Simulation summary

BaVRuO6 (space group P312) was studied in CHGNet 0.3.0 (machine-learned potential) (remark: not the ground state), where its mean atomic volume equals 15 Å3/atom.
Within PET-OMat-S (machine-learned potential), Mo2Ru5 (space group R-3m) is found to have a mean atomic volume of 14 Å3/atom.
Ag12In3Au (space group Im-3m) was studied in PET-OMat-S (machine-learned potential), where its mean atomic volume equals 19 Å3/atom.
Fr2ThI6 (space group P-3m1) was studied in PBEsol, where its mean atomic volume equals 47 Å3/atom.
As measured, USi3 (Pm-3m) has a volume of 16.36 Å³/atom (diffraction). Within PET-MAD-S 1.6 (machine-learned potential), USi3 (space group Pm-3m) is found to have a mean atomic volume of 16 Å3/atom.
Within PBEsol, La4SbS3 (space group Pmmm) is found to have a mean atomic volume of 27 Å3/atom.
Within PBEsol, Cr2GaC (space group R3m) is found to have a mean atomic volume of 11 Å3/atom.
Within PET-MAD-S 1.6+D3(BJ) (machine-learned potential), CuHg2BSe3S (space group P1) is found to have a mean atomic volume of 21 Å3/atom.
Within PBEsol, CaAuZn2 (space group P2_1/m) is found to have a mean atomic volume of 19 Å3/atom.
Within SevenNet-l3i5 (machine-learned potential), ordered In0.25Al0.75P0.5Sb0.5 (space group P3m1) is found to have a mean atomic volume of 27 Å3/atom.
CoNiCu3 (space group Cm) was studied in EAM (force field), where its mean atomic volume equals 11 Å3/atom.
Within r2SCAN+rVV10+SOC, PbAt2 (space group R-3m) is found to have a mean atomic volume of 44 Å3/atom.